| crystal | space group | system | functional | remark | formation energy [eV per atom] | measured |
|---|---|---|---|---|---|---|
| Pb2TeO5 | C2/c | - | MACE-MPA-0 (machine-learned potential) | - | -1.30 | - |
| TiNbO4 | Cmmm | - | DFT-PBE | - | -2.92 | - |
| BiPSeTe2 | - | sheet | DFT-PBE | - | -0.03 | - |
| PbSnO2 | P4mm | - | PBEsol+D3(BJ) | - | -1.29 | - |
| SnSeTe | - | sheet | PET-MAD-S 1.6 (machine-learned potential) | - | 0.03 | - |
| In2AlP3 | P-3m1 | P3m1 ordering, 17% unlike pairs | PET-OMAD-S (machine-learned potential) | - | -0.12 | - |
| WTa2Ge2Si4 | C2 | - | DFT (r2SCAN) | doubtful: it includes the strain energy of another functional's geometry | -0.24 | - |
| YGa2AlN4 | Pm | - | PET-OMAD-S (machine-learned potential) | - | -0.98 | - |
| ScGaAlN3 | I4mm | - | PET-MAD-S 1.6+D3(BJ) (machine-learned potential) | - | -1.31 | - |
| CuBiPCl | P3m1 | - | revPBE+D3 | doubtful: it includes the strain energy of another functional's geometry | -0.20 | - |
| NbRh | Pmma | - | DFT (r2SCAN) | - | -0.43 | - |
| nickel monoboride | Pnma | - | DFT-PBE | doubtful: it includes the strain energy of another functional's geometry | -0.23 | NiB (Cmcm): formation enthalpy -46 kJ/mol (quoted from thermochemical reference data) |
| MnSb | P63/mmc | started as Pnma | DFT-PBEsol | - | 0.00 | formation enthalpy -50 kJ/mol (298 K, thermochemical tables) |
| BiSb3Se3Te3 | Cm | - | PET-OMAD-S (machine-learned potential) | doubtful: it includes the strain energy of another functional's geometry | -0.15 | - |
| Cu2BiSbS4 | P21/m | - | PET-OMat-S+D3(BJ) (machine-learned potential) | - | -0.35 | - |
| Sn3As4 | P63/m | - | DFT (LDA) | - | 0.21 | - |
| Mo4S6SeTe | P3m1 | - | PBE+D3(BJ) | - | -0.85 | - |
| InAl4PN6 | P3m1 | - | DFT-PBEsol | doubtful: it includes the strain energy of another functional's geometry | -0.81 | - |
| WRe3Se2Te6 | P3m1 | - | PET-OMat-S (machine-learned potential) | doubtful: it includes the strain energy of another functional's geometry | 0.05 | - |
| Sc3Hf2N3O4 | Immm | - | DFT-PBEsol | - | -2.29 | - |
| Mg3Zn2Cd3Te8 | Pm | - | DFT-PBE | doubtful: it includes the strain energy of another functional's geometry | -0.59 | - |
| KLiTa2O6 | R3 | - | MACE-MPA-0 (machine-learned potential) | - | -2.80 | - |
| Sr3HfZr2O9 | P4/mmm | - | DFT (r2SCAN) | - | -3.64 | - |
| Mg2GeSiO6 | R3 | - | DFT-PBEsol | doubtful: it includes the strain energy of another functional's geometry | -2.50 | - |